{"compound": "orthorhombic ZnSnS2", "space_group": "Pmm2", "method": "GGA-PBEsol", "volume [Å³/atom]": 21}
{"compound": "bct Sn", "space_group": "I4/mmm", "method": "rVV10", "volume [Å³/atom]": 29, "experiment": "volume 29.51 Å³/atom (diffraction)"}
{"compound": "trigonal Pt2NiCuAl12", "space_group": "P3m1", "system": "under 20 GPa", "method": "rev-vdW-DF2", "density of states within about 0.4 eV of the Fermi level [states/eV per atom]": 0.278}
{"compound": "monoclinic PdP2 (palladium diphosphide)", "space_group": "C2/c", "system": "(001) biaxial strain, ε = +1.5%", "method": "LDA", "remark": "doubtful: the gap is so narrow that the bands may be inverted", "mean electron mass [m_e]": 0.20}